DFT results

| formula | space group | method | remark | result | experiment |
|---|---|---|---|---|---|
| SnO (tin(II) oxide) | No. 186 | rev-vdW-DF2 | - | V/N 20.1 Å³ per atom | SnO (P4/nmm): volume = 17.48 Å³/atom (diffraction) |
| WMoCo6 | No. 123 | PET-OMat-S (machine-learned potential) | without LO-TO splitting | highest-frequency Γ mode without LO–TO splitting 252 1/cm | - |